Simulation summary

Within GGA-PBEsol, Na4BaS2I2 (space group P4/mmm, tetragonal) is found to have a lattice parameter a of 5.093 Å, a unit cell dimension c of 11.67 Å, a density of 3.002 g cm⁻³ and an average nearest-neighbor distance ⟨dNN⟩ of 2.872 Å.
Within r²SCAN, ordered W0.125Mo0.875N (space group Cm, monoclinic) is found to have a mean density of states in a window of roughly ±0.4 eV centred on EF of 0.377 states/eV per atom.
Within GGA-PBEsol, inverse Heusler Mn2CoAl (space group F-43m, cubic) (+1.6% isotropic strain within the (001) plane) (remark: doubtful) is found to have a density of 7.101 g cm⁻³, an average nearest-neighbor distance ⟨dNN⟩ of 2.459 Å, a shortest Mn nearest-neighbour distance of 2.459 Å, a longest center-to-vertex distance in the Mn coordination polyhedron of 2.459 Å and a (001) out-of-plane strain of -1.405 %.
Within SevenNet-0 (machine-learned potential), Sr2NbSnO6 (space group P4/mmm, tetragonal) is found to have a heat of formation of -2.50 eV per atom.
SnSi2 (space group P3m1) (on the lattice of GeSi2) was studied in r²SCAN (remark: doubtful: so small a gap may close between the k-points), where its calculated band gap Eg equals 0.02 eV.
ordered AlAs0.5Sb0.5 (space group Pmn2_1, orthorhombic) was studied in GGA-PBE, where its direction-averaged hole mass mh (harmonic mean) equals 0.336 m0.
A free-standing 2D crystal of GeTaVS6 (uniaxial strain εyy = +1.5%, y in-plane and ⊥ shortest lattice vector) was studied in SCAN, where its electron affinity equals 5.45 eV.
Within GGA-PBE, ordered TlIn0.5Ga0.5Se2 (space group I-42m, tetragonal) (remark: without LO-TO splitting) is found to have a highest optical phonon frequency at Γ of 239 cm^-1.
ordered Sc0.6Ga0.4N (space group C2/m, monoclinic) (-1.5% isotropic strain within the (100) plane) was studied in GGA-PBEsol, where its mean atomic volume equals 10.3 Å^3/atom.
Within LDA (VWN), ordered Sn0.75Ge0.25Se2 (space group P2/m, monoclinic) (+2% [100] uniaxial strain) is found to have a calculated band gap Eg of 0.00 eV.
Y3ScCu4 (space group Im-3m, cubic) (+1.5% isotropic strain within the (001) plane) was studied in GGA-PBE, where its mean atomic volume equals 20.5 Å^3/atom.
BaSO4 (space group F-43m, cubic) was studied in GGA-PBEsol, where its Voigt–Reuss–Hill shear modulus equals 22.84 GPa, its modulus of elasticity (Hill average) equals 59.52 GPa, its elastic stiffness constant C11 equals 73.58 GPa, its elastic stiffness constant C12 equals 38.82 GPa and its elastic stiffness constant C44 equals 27.41 GPa. Experiment gives BaSO4 (barite, Pnma) a shear modulus of 22.8 GPa (298 K, Voigt-Reuss-Hill average) and a Young's modulus of 57.8 GPa (polycrystal, natural massive barite).
Within rev-vdW-DF2, AlBP2 (space group Pmma) is found to have a calculated band gap Eg of 0.00 eV.
Within PBE0@PBE, wurtzite MgO is found to have a calculated lowest direct bandgap of 5.793 eV. In experiments on MgO (Fm-3m), the band gap is 7.8 eV (direct).
beta-FeB (space group Pnma) was studied in r²SCAN, where its magnetic moment per atom equals 0.92 μ_B/atom. Experiment gives it a saturation moment per atom of 0.549 μB (powder, magnetometry).
Within GGA-PBEsol, Hf2Si3C5 (space group P3m1, trigonal) is found to have a conduction-band effective mass of 0.73 m0.
A free-standing 2D crystal of C was studied in PBE+D3(BJ) (remark: doubtful), where its work function equals 4.25 eV.
Within GGA-PBEsol, PdO2 (space group P4_2/mnm, tetragonal) is found to have a mean density of states in a window of roughly ±0.2 eV centred on EF of 0.769 states/eV per atom.
Within MACE-MPA-0 (machine-learned potential), PtFe (space group R-3m) (-2% biaxial strain in the (0001) plane) (remark: not the ground state) is found to have a mean atomic volume of 13.7 Å^3/atom. When unstrained PtFe (P4/mmm) is measured, the volume is 13.70 Å³/atom (diffraction).
MnCoSn2O6 (space group R3, rhombohedral) (+3% biaxial strain in (0001), no Poisson relaxation) was studied in GGA-PBE (remark: not the ground state), where its average nearest-neighbor distance ⟨dNN⟩ equals 2.121 Å, its shortest O nearest-neighbour distance equals 2.114 Å and its longest center-to-vertex distance in the O coordination polyhedron equals 2.423 Å.
Within PBE+SOC, ordered Hf0.5Zr0.25Ti0.25O2 (space group C222, orthorhombic) is found to have a conduction-band effective mass of 0.94 m0.
Within WC, LaYO3 (space group P3m1, trigonal) is found to have a calculated lowest direct bandgap of 4.353 eV.
Within GGA-PBEsol, a free-standing 2D crystal of GeSb2SeTe3 (remark: doubtful) is found to have an electron affinity of 5.24 eV.
ordered Zr0.5Ti0.5Si (space group P2_1/m, monoclinic) was studied in r²SCAN+rVV10, where its mean density of states in a window of roughly ±0.2 eV centred on EF equals 0.261 states/eV per atom.
Within PBE+D3(BJ), zinc-blende CdS (space group F-43m) is found to have a mean atomic volume of 25.1 Å^3/atom. As measured, it has a volume of 24.81 Å³/atom (diffraction).
Within MACE-MPA-0 (machine-learned potential), ordered Cd0.5Zn0.5Se0.5Te0.5 (space group R3m, rhombohedral) (-1.2% isotropic strain within the (10-10) plane) (remark: without LO-TO splitting) is found to have a highest optical phonon frequency at Γ of 169 cm^-1.
wurtzite MgTe (+1.5% isotropic strain within the (10-10) plane) was studied in PET-MAD-S 1.6 (machine-learned potential), where its elastic strain energy equals 2.606 meV per atom and its average in-plane normal stress (+ tensile, − compressive) equals 0.788 GPa.
Ca3ZnF8 (space group Cmmm, orthorhombic) was studied in GGA-PBE, where its density equals 3.551 g cm⁻³, its average nearest-neighbor distance ⟨dNN⟩ equals 2.285 Å, its lattice parameter a equals 7.587 Å, its lattice parameter b equals 10.81 Å, its unit cell dimension c equals 3.849 Å and its mean Zn-site bond distance (CN = 8) equals 2.268 Å.
ordered W0.5Mo0.5O3 (space group P2_1/m, monoclinic) (+2% biaxial strain in (001), no Poisson relaxation) was studied in rVV10, where its average nearest-neighbor distance ⟨dNN⟩ equals 1.796 Å, its shortest Mo nearest-neighbour distance equals 1.692 Å and its longest center-to-vertex distance in the Mo coordination polyhedron equals 2.208 Å.
Within r²SCAN, BaTiO2S (space group Pm) (-1.6% uniaxial strain along [010]) (remark: doubtful) is found to have a conduction-band effective mass of 1.18 m0.
Within GGA-PBEsol, Pb2CGe (space group P-4m2, tetragonal) (remark: without LO-TO splitting) is found to have a highest optical phonon frequency at Γ of 431 cm^-1.
TiWN (space group Cm, monoclinic) (-2.25% isotropic strain within the (001) plane) was studied in LAK, where its calculated band gap Eg equals 0.00 eV.